DFT results

Formula, Space group, System, measured, Method, Volume [Å³/atom]
alpha-zinc pyrovanadate, -, -, Zn2V2O7 (C2/m): volume = 12.71 Å³/atom (diffraction), r²SCAN, 13.2
In2Au3Sb5, R3m, -, -, MACE-MPA-0 (machine-learned potential), 32.3
ordered Sb2Se2Te0.5S0.5, P2/m, under biaxial strain of -1% in the (001) plane, -, LDA, 25.7
Cu4Ag4Ge, I4/mmm, -, -, HSE06, 15.2
IrPt2Ag, Pmmm, -, -, HSE06, 15.3
Gd2CN2O2, P-3m1, -, -, r²SCAN, 14.5
ordered Cd0.5Zn0.5S0.875Se0.125, P3m1, -, -, optB88-vdW, 23.6
Pt3Sn2S2, R-3m, -, -, HSE06, 20.4